Calculated properties

Q: What does HISS give for Sr₃Zn₂O₅ (Immm, #71)?
A: The average volume per atom is 14 A^3/atom.

Q: What does DFT (r2SCAN) give for MgYAgCu (F-43m)?
A: The average volume per atom is 20 A^3/atom.

Task: estimate the TM result for Nb₂Co (I4/mcm, #140).
Answer: average volume per atom 15 A^3/atom

Q: What does DFT (r2SCAN) give for β-Y2Si2O7 (C2/m) (-1% biaxial strain in the (001) plane)?
A: The average volume per atom is 13 A^3/atom.
As measured, unstrained Y2Si2O7 (C2/m) has a volume of 12.92 Å³/atom (280 K, diffraction).

Task: estimate the EAM (force field) result for PdPtAuCu₂ (Cm, #8).
Answer: average volume per atom 14 A^3/atom

Task: estimate the DFT (r2SCAN) result for Ga₄AlAsBi₄ (R3m, #160).
Answer: average volume per atom 30 A^3/atom

Q: What does mBEEF give for FrLuTe₂ (P6₃/mmc, #194)?
A: The average volume per atom is 40 A^3/atom.

Task: estimate the DFT (PBEsol) result for BaCN₂ (R-3m, #166).
Answer: average volume per atom 20 A^3/atom

Task: estimate the DFT (r2SCAN) result for GaAl₅Sb₆ (Pmm2, #25).
Answer: average volume per atom 29 A^3/atom

Q: What does r²SCAN+SOC give for BaSr2ZrAl2O9 (P-3m1) (-0.5% biaxial strain in the (0001) plane)?
A: The average volume per atom is 12 A^3/atom.

Task: estimate the PBE0 result for ordered Cd₀.₅Zn₀.₅Se₀.₅Te₀.₅ (R3m, #160).
Answer: average volume per atom 29 A^3/atom

Task: estimate the DFT-LDA result for CaMgO2 (P4/nmm).
Answer: average volume per atom 12 A^3/atom

Q: What does DFT (PBEsol) give for CaZn₅O₆ (C222, #21)?
A: The average volume per atom is 12 A^3/atom.

Task: estimate the DFT (PBEsol) result for SrCa3S4 (P4/mmm) (+1.5% uniaxial strain along [110]).
Answer: average volume per atom 24 A^3/atom

Q: What does BEEF-vdW give for Ta₆O (C2/m, #12) (15 GPa)?
A: The average volume per atom is 16 A^3/atom.

Task: estimate the SOGGA result for Ni4ZnSb (C2/m).
Answer: average volume per atom 12 A^3/atom

Q: What does DFT (PBEsol) give for Si₄C₃Ge (P-43m, #215) (+3% biaxial strain parallel to (001))?
A: The average volume per atom is 13 A^3/atom.

Q: What does DFT (r2SCAN) give for CaNiOS (Cmc2₁, #36)?
A: The average volume per atom is 16 A^3/atom.

Task: estimate the DFT (PBEsol) result for Na₂CuSiS₂Se₂ (Fmm2, #42).
Answer: average volume per atom 23 A^3/atom

Q: What does DFT (r2SCAN) give for ordered Ta₀.₅Nb₀.₅Rh₂Al₃ (I4/mmm, #139)?
A: The average volume per atom is 14 A^3/atom.

Task: estimate the DFT (PBEsol) result for ordered Mg₀.₅Zn₀.₅Te (I-42d, #122).
Answer: average volume per atom 31 A^3/atom

Q: What does hybrid DFT (HSE06) give for ordered Cd₀.₇₅Zn₀.₂₅Te (Amm2, #38)?
A: The average volume per atom is 34 A^3/atom.

Q: What does DFT-LDA give for Rb₂TlInTe₂ (Pm, #6)?
A: The average volume per atom is 38 A^3/atom.

Q: What does r²SCAN+D3(BJ) give for InSbS₃ (Cmc2₁, #36)?
A: The average volume per atom is 24 A^3/atom.